DFT results

| compound | space group | experiment | functional | result |
|---|---|---|---|---|
| Si$_{3}$ON$_{3}$H | No. 6 | - | DD-r2SCANH | difference between the lowest direct and fundamental band gaps (E$_{dir}$ − E$_{g}$) in DD-r2SCANH 0.04 eV |
| SrAg$_{2}$SiS$_{4}$ | No. 121 | density 4.379 g/cm³ (tetragonal, X-ray density) | HSE06 hybrid DFT | calculated minimum vertical gap between the valence and conduction bands 2.45 eV; density ρ 4.30 g/cm3; energy above the lowest-energy combination of other phases -19 meV atom⁻¹ |
| zincblende LiF | - | LiF (Fm-3m): volume 8.17 Å³/atom (diffraction) | r2SCAN+U | atomic volume 9.9 Å3/atom |
| Sr(N$_{3}$)$_{2}$ | No. 140 | Sr(N3)2 (Fddd): density 2.73 g/cm³ | r2SCAN meta-GGA | density ρ 2.69 g/cm3; energy above the lowest-energy combination of other phases 96 meV atom⁻¹; atomisation energy per atom 4.54 eV atom⁻¹ |
| Mn3Sn | Pm-3m | Mn3Sn (P63/mmc): ordered moment 2.54 μB (single crystal, for Mn, single-crystal neutron diffraction at 300 K) | r2SCAN meta-GGA | site magnetic moment (max.) 4.07 μ_B; magnetization 0.73 T; Fermi-level spin polarization magnitude 21 %; energy change from FM to the most stable non-FM ordering -107.9 meV per magnetic atom |
| BaYCuSe$_{3}$ | No. 63 | - | HSE06 hybrid DFT | calculated minimum vertical gap between the valence and conduction bands 2.09 eV |
| LiBaMn3N3 | P4/nmm | - | r2SCAN meta-GGA | E$_{form}$ -0.62 eV atom⁻¹ |
| SnCl$_{2}$ | No. 14 | - | r2SCAN, of the electrons alone | refractive index (RI) 2.062; Δn 0.068 |
| Li$_{8}$Tc$_{6}$O$_{25}$ | No. 1 | - | GW (G0W0 from r2SCAN) | calculated band-gap energy 3.95 eV |
| CaMn$_{6}$O$_{10}$ | No. 5 | - | PBE+U | density ρ 4.10 g/cm3 |
| TiCo$_{3}$Si$_{2}$ | No. 191 | - | r2SCAN meta-GGA | site magnetic moment (max.) 0.51 μ_B; magnetization 0.09 T; Fermi-level spin polarization magnitude 26 % |
| Ag$_{2}$SrGeS$_{4}$ | No. 31 | - | r2SCAN meta-GGA | net spin moment 0.00 μB/atom |
| Rb2TiI4Cl2 | I4/mmm | - | r2SCAN meta-GGA | net spin moment 0.00 μB/atom |
| Na2FePtO4(OH) | C2/m | - | r2SCAN+U | density ρ 5.82 g/cm3; energy above the lowest-energy combination of other phases 25 meV atom⁻¹ |
| Cd$_{13}$Sb$_{10}$ | No. 2 | - | r2SCAN+rVV10 | elastic shear modulus 21 GPa; modulus of elasticity 55 GPa |
| half-Heusler HfRhSb | F-43m | - | DFT (PBE) | net spin moment 0.00 μB/atom |